Computed values

BLYP gives ScAu3O6 (P-1) (remark: doubtful: it includes the strain energy of another functional's geometry) an E_form of -1.05 eV per atom.
SevenNet-0 (machine-learned potential) predicts that cubic La2O3 (Ia-3) has an E_form of -3.51 eV per atom. Experiment gives La2O3 (P-3m1) a formation enthalpy of -1793 kJ/mol, or -3.717 eV/atom (298 K, combustion calorimetry).
r2SCAN+D3(BJ) gives a sheet of WReS3Se (Cm) (1 layer) an E_form of -0.53 eV per atom.
MACE-MPA-0 (machine-learned potential) gives Rb4Na2BiAs (C2/m, #12) an E_form of -0.34 eV per atom.
PET-OMat-S (machine-learned potential) predicts that Ca5Mg4Y (P4/mmm, #123) has an E_form of -0.02 eV per atom.
LDA gives tolbachite (cupric chloride) (remark: doubtful: it includes the strain energy of another functional's geometry) an E_form of -0.62 eV per atom. Measurements on it find a formation enthalpy of -220 kJ/mol, or -0.76 eV/atom (298 K).
PET-OMat-S (machine-learned potential) gives Co3Ga4 (R-3m, #166) an E_form of -0.26 eV per atom.
PBEsol gives TiNi3Zn2 (P4/mmm, #123) an E_form of -0.32 eV per atom.
vdW-DF3-opt1 gives CaLa2Pd (Pnma) (remark: doubtful: it includes the strain energy of another functional's geometry) an E_form of -0.39 eV per atom.
r2SCAN gives ordered In0.4Ga0.2Al0.4As (C2, #5) an E_form of -0.50 eV per atom.
r2SCAN+rVV10 predicts that Mg5Ni (P4/mmm, #123) has an E_form of -0.01 eV per atom.
PBEsol gives TiRu2Ni2Al3 (Amm2) an E_form of -0.69 eV per atom.